{"formula": "monoclinic FeCaF5", "sg": "P21/c", "case": "neutral iron monovacancy, Fe-rich", "xc": "r²SCAN+U", "defect formation energy [eV]": 12.28}
{"formula": "triclinic Mo7HfBa24O48", "sg": "P1", "xc": "r2SCAN", "remark": "the magnetic order is undecided", "largest atomic magnetic moment [μB]": 0.70, "spontaneous magnetization [T]": 0.02, "energy of the lowest non-ferromagnetic order relative to the ferromagnetic state [meV per magnetic atom]": 0.0}
{"formula": "cubic VGa26N27", "sg": "Fm-3m", "xc": "r²SCANh", "remark": "the magnetic order is undecided", "net magnetic moment μ [μB per atom]": 0.04}
{"formula": "tetragonal Sn16InBe15P32(101) surface", "sg": "P-4", "xc": "r2SCAN", "surface energy [J m⁻²]": 0.92}
{"formula": "Ba3HfTa4O15", "sg": "P4/mbm", "xc": "HSE06", "calculated electronic band gap [eV]": 3.80}
{"formula": "tetragonal MgK2GeTe4", "sg": "I-42m", "xc": "r²SCAN+rVV10", "incompressibility [GPa]": 22}
{"formula": "rhombohedral Ni7Ta6", "sg": "R-3m", "xc": "r2SCAN", "incompressibility [GPa]": 229}
{"formula": "rhombohedral YLa", "sg": "R3m", "xc": "r2SCAN", "ρ [g/cm³]": 5.29, "crystal binding energy relative to isolated atoms [eV per atom]": 4.02, "density of states at the Fermi level [per eV per atom]": 0.90}
{"formula": "orthorhombic Co3Y2Ge5", "sg": "Ibam", "xc": "r2SCAN", "volume [Å³/atom]": 16.1}
{"formula": "VNi2Ir", "sg": "I-4m2", "xc": "r2SCAN", "net magnetic moment μ [μB per atom]": 0.00}
{"formula": "GdHCl2", "sg": "P21/m", "xc": "r²SCAN+rVV10", "incompressibility [GPa]": 24}
{"formula": "Ag2HgSnSeS3", "sg": "Cm", "case": "(010) surface", "xc": "r2SCAN", "remark": "on (010), next to Ag, Hg and S", "EFS(H2 dissociation, adjacent fragments, r²SCAN) [eV]": 0.12}
{"formula": "tetragonal Cu2Nb3(001) surface", "sg": "I4/mmm", "xc": "r2SCAN", "vacuum work function [eV]": 4.63}
{"formula": "MgPt2Ge", "sg": "P63/mmc", "xc": "r2SCAN", "formation energy from the elements [eV per atom]": -0.65}
{"formula": "cubic Bi2Pt", "xc": "r2SCAN", "rigidity modulus [GPa]": 33, "modulus of elasticity [GPa]": 89}
{"formula": "rutile SnO2", "sg": "P42/mnm", "xc": "HSEsol", "calculated smallest valence-to-conduction band separation at the same k-point [eV]": 3.07, "ρ [g/cm³]": 7.09, "E_hull (compound itself excluded from the hull) [meV per atom]": -509, "lab value": "band gap = 3.8 eV (rutile, powder, UV-vis-NIR diffuse reflectance), density = 6950 kg/m³, or 6.95 g/cm³ (tetragonal, 293 K)"}
{"formula": "Cu5Au4Ga", "sg": "P-1", "xc": "r2SCAN", "r2SCAN-calculated adsorption energy E_ads for COOH [eV]": -0.60, "r2SCAN-calculated adsorption energy E_ads for HCOO [eV]": -1.41, "ΔEad(COOH) − ΔEad(HCOO) from DFT with r²SCAN [eV]": 0.814}
{"formula": "CaLaMgTaO6", "sg": "Pc", "xc": "r2SCAN", "formation energy from the elements [eV per atom]": -3.42}
{"formula": "trigonal Fe3Ca3SbSi2O14", "sg": "P321", "xc": "HSE06", "calculated electronic band gap [eV]": 4.10}
{"formula": "ZnCoB4C16N16", "sg": "P-3m1", "xc": "r²SCAN+rVV10", "incompressibility [GPa]": 22}
{"formula": "HfTaSe4", "sg": "C2/m", "xc": "r²SCAN+rVV10", "volume [Å³/atom]": 23.5}
{"formula": "tetragonal TlCu2Sm2(201) surface", "sg": "P4/mbm", "xc": "r2SCAN", "remark": "on (201), O next to Sm, H to Cu and Sm, at a higher saddle than the lowest, with the bond at 1.30 Å", "transition-state (TS) energy for H2O splitting at the r2SCAN level [eV]": -0.559}
{"formula": "monoclinic Nb2MgO6(11-2) surface", "sg": "P21/c", "xc": "r2SCAN", "remark": "perhaps lowered by a distortion", "surface energy [J m⁻²]": 1.00}
{"formula": "LiIrGa2", "sg": "Fm-3m", "xc": "r²SCAN+rVV10", "net magnetic moment μ [μB per atom]": 0.00}
{"formula": "Cu2GeTeSe2", "sg": "Imm2", "case": "(010) surface", "xc": "r²SCAN+rVV10", "vacuum work function [eV]": 4.51}
{"formula": "spinel ZnFe2O4", "sg": "Fd-3m", "case": "ion: H, by: interstitial, directions: 1", "xc": "a search for hops corrected in HSE06 (with a learned potential, which alone relaxed some or all structures)", "HSE06 migration barrier of interstitial H along the lowest-energy path [eV]": 0.434}
{"formula": "tetragonal Ga2SiTe(112) surface", "sg": "P-4m2", "case": "against: water", "xc": "band alignment in G0W0 (on r²SCAN's bands)", "IP (G0W0) [eV]": 5.55, "electron affinity from one-shot GW [eV]": 4.62, "G0W0 driving force for photocatalytic hydrogen evolution at pH 7 [eV]": -0.60, "depth of the G₀W₀ valence band maximum below the water oxidation level at pH 7 [eV]": 0.30, "limiting driving force for water splitting at pH 7 on the most stable surface (G0W0) [eV]": -0.60}
{"formula": "γ''-NbNi3", "sg": "I4/mmm", "case": "(112) surface, no spin", "xc": "r2SCAN", "surface energy [J m⁻²]": 2.41}
{"formula": "monoclinic RhRu4FeTi2B2(10-2) surface", "sg": "P2/m", "xc": "r2SCAN", "surface energy [J m⁻²]": 2.72}
{"formula": "delafossite AlCuO2", "sg": "R-3m", "xc": "HSE06", "volume [Å³/atom]": 10.0, "lab value": "volume = 10.04 Å³/atom (diffraction)"}
{"formula": "trigonal Al2Cu4Ti3(10-10) surface", "sg": "P-3m1", "xc": "r2SCAN", "vacuum work function [eV]": 4.00}
{"formula": "monoclinic Tm3NdS6", "sg": "P21/m", "xc": "r2SCAN", "remark": "4f moments left out", "net magnetic moment μ [μB per atom]": 0.00}